{"formula": "wurtzite CdSe", "sg": "P6_3mc", "xc": "revTPSS", "computed VBM–CBM gap [eV]": 0.81, "expt.": "band gap 1.73 eV (wurtzite)"}
{"formula": "CuSO4·5H2O", "sg": "P-1", "xc": "vdW-DF-cx", "computed VBM–CBM gap [eV]": 0.88}
{"formula": "Ba2HgS5", "sg": "Pnma", "xc": "PBE0", "computed VBM–CBM gap [eV]": 3.44}
{"formula": "CsS2Sb", "sg": "P2_1/c", "xc": "r2SCAN+rVV10, corrected for spin-orbit coupling", "computed VBM–CBM gap [eV]": 2.13}
{"formula": "RbOs2O6", "sg": "Fd-3m", "xc": "HSE06+D3", "computed VBM–CBM gap [eV]": 0.23, "expt.": "band gap 0 eV (a metal, no gap)"}
{"formula": "trigonal CsNO3", "xc": "hybrid DFT (HSE06)", "computed VBM–CBM gap [eV]": 5.53}
{"formula": "Mn2Mo3O8", "sg": "P63mc", "case": "on the r2SCAN+U structure", "xc": "mBJ", "computed VBM–CBM gap [eV]": 1.60}
{"formula": "Cs2O12TeW3", "sg": "P6_3", "xc": "rVV10", "computed VBM–CBM gap [eV]": 2.76}